Computed values

[r2SCAN+D4] Li₂Ge₄S₉ in Imm2: cell volume per atom = 21.8 Å^3/atom
[r²SCAN] Ir₄Zn₃Al in Im3̄m: cell volume per atom = 13.5 Å^3/atom
[r2SCAN+rVV10] Li₂Ca(O₂)₂ in C2/m: cell volume per atom = 10.2 Å^3/atom
[r2SCAN+rVV10] RhTa₅O₁₀F₈ in P1̄: cell volume per atom = 13.5 Å^3/atom
[r²SCAN] Na₄Al₃Ge₃O₁₂I sodalite: cell volume per atom = 16.8 Å^3/atom [measured: volume = 16.79 Å³/atom (diffraction)]
[r²SCAN] CsIn₅(TeO₃)₄I₄Br₄ in P1: cell volume per atom = 25.7 Å^3/atom
[r2SCAN+U] Cu₂Ti₂O₅ in C2/m: cell volume per atom = 11.8 Å^3/atom
[HSE] LaNb₇O₁₉ in P321: cell volume per atom = 12.5 Å^3/atom [measured: volume = 12.58 Å³/atom (diffraction)]